V2FeSi (Fm-3m, cubic)
functional: DFT (PBEsol)
remark: not the ground state
net magnetic moment: 0.39 μB/atom

ThGa2 (I41/amd, tetragonal), (001) plane strained biaxially by +0.8%
functional: HSEsol
computed band gap: 0.00 eV
lab value: unstrained ThGa2 (Cc type, tetragonal, I41/amd): band gap 0 eV (a metal, no gap)

AlBiFe2O6 (R3, rhombohedral)
functional: DFT (PBEsol)
density: 6.816 g/cm³
mean distance to the nearest neighbour: 1.965 Å
lattice constant a: 5.198 Å
lattice constant c: 13.86 Å
mean distance from the Al site to its 6 nearest neighbours: 1.944 Å

2H-WS2 (P63/mmc)
functional: rev-vdW-DF2
volume: 18.0 Å³/atom
lab value: volume 17.68 Å³/atom (diffraction)

ordered Mg0.125Hg0.375Zn0.5S (Pm, monoclinic), +2.25% strain along [100], no Poisson relaxation
functional: DFT (PBEsol)
mean distance to the nearest neighbour: 2.393 Å
shortest distance from Zn to its first shell of neighbours: 2.319 Å
longest distance from Zn to its first shell of neighbours: 2.432 Å

AuAg4 (R-3m, rhombohedral)
functional: EAM (force field)
remark: without LO-TO splitting
highest zone-center phonon frequency: 164 cm-1

PbGePBr (Pmn21), -1% biaxial strain in the (010) plane
functional: DFT (LDA)
volume: 23.6 Å³/atom

MgScAlO4 (R3m, rhombohedral), pressure: 8 GPa
functional: SCAN
computed smallest direct gap: 5.327 eV

Sc3GaC (Pm-3m), on the lattice of Sc3SnC
functional: PET-MAD-S 1.6 (machine-learned potential)
shear modulus (Hill average): 81.64 GPa
Young's modulus (Hill average): 185.7 GPa
elastic constant C11: 211.3 GPa
elastic constant C12: 22.50 GPa
elastic constant C44: 74.08 GPa
Poisson's ratio (Hill average): 0.138

WMo2ReS8 (Cm, monoclinic)
functional: PBE+D3(BJ)
density of states within about 0.4 eV of the Fermi level: 0.237 states/eV per atom

ordered Sn0.5Si0.5C (P3m1, trigonal)
functional: DFT (PBEsol)
formation energy: 0.40 eV/atom

cuprite Cu2O, uniaxial strain ε = +1.5% along [001]
functional: MACE-MPA-0+D3(BJ) (machine-learned potential)
energy relative to the unstrained cell: 0.271 meV/atom
uniaxial stress, positive in tension: 0.454 GPa